BaSiB2Te6 (P1) by HSEsol => theoretical band gap 1.9 eV
trigonal Zr2NCl (P-3m1) by HSE06 => theoretical band gap 0.0 eV
La2O2NF (P-1) by r²SCAN => theoretical band gap 0.4 eV
Sm2CoCrO6 (P21/c) by r²SCAN (remark: 4f levels left out) => theoretical band gap 0.5 eV
chalcopyrite CuAlS2 by HSE06 => theoretical band gap 3.1 eV; vs expt.: band gap = 3.5 eV (chalcopyrite)
trigonal AgY2PSe2 (P-3m1) by HSE06 => theoretical band gap 1.2 eV
CaMgNi3Si (R3m) by PBE => theoretical band gap 0.0 eV
orthorhombic Ti3O (Immm) by r²SCAN => theoretical band gap 0.0 eV
orthorhombic BaTiS3 (C2221) by r2SCAN+rVV10 => theoretical band gap 0.5 eV; vs expt.: BaTiS3 (quasi-1D hexagonal, P63cm): band gap = 0.28 eV (optical absorption)
rhombohedral Li4MgAs2 (R3m) by HSE06 => theoretical band gap 1.7 eV
CoF3 (Imma) by r2SCAN+rVV10 => theoretical band gap 0.9 eV
orthorhombic La2NCl3 (Ibam) by HSE06 => theoretical band gap 4.6 eV